How well do first-principles methods describe La2NBi (P4/nmm)?

Lattice constant a
- calculated, r2SCAN meta-GGA: 4.828 Å
- calculated, DFT (PBEsol): 4.771 Å
- measured: 4.806 Å

Lattice constant c
- calculated, r2SCAN meta-GGA: 9.551 Å
- calculated, DFT (PBEsol): 9.416 Å
- measured: 9.483 Å